Calculated properties

[PET-OMat-S (machine-learned potential)] Mg2Zn2S3Se (space group P3m1), +2% uniaxial strain along [11-20]: volume = 22.7 Å³/atom
[r2SCAN+rVV10] zirconium vanadium carbide Zr₅VC₆ (space group P-3m1), at the lattice parameters of Ta₅VC₆: density of states within about 0.4 eV of the Fermi level = 0.234 states/eV per atom
[GLLB-SC] Ga3AlN4 (space group P-43m): calculated band gap = 3.79 eV [experiment: Ga3AlN4 (alloy, P63mc): band gap = 3.95 eV (film, 106 nm, 300 K, spectroscopic ellipsometry)]
[DFT (LDA)] calcium cobalt silicide CaCo₂Si₂ (space group I4/mmm), at the lattice parameters of CaAg₂Si₂: density of states within about 0.2 eV of the Fermi level = 0.760 states/eV per atom, spin polarisation near the Fermi level = 3.01 %, largest spin moment on one atom = 0.350 μB
[HSE06+BSE] FGaSe (space group R3m), under an applied pressure of 6 GPa: refractive index at 589 nm with excitons = 2.491
[TASK] AlBP₂ (space group P-4m2), under an applied pressure of 8 GPa: calculated band gap = 0.96 eV
[DFT-HSE06] orthorhombic GeN₂Zn, +2.25% biaxial (001) strain at constant perpendicular cell length: calculated smallest direct gap = 3.017 eV [experiment: unstrained GeN2Zn (Pna21): band gap = 3.42 eV (powder)]
[DFT-r2SCAN] In3GaAsSb3 (space group R3m), on the lattice of In3GaPSb3: mean distance to the nearest neighbour = 2.680 Å, mean distance from the As site to its 4 nearest neighbours = 2.673 Å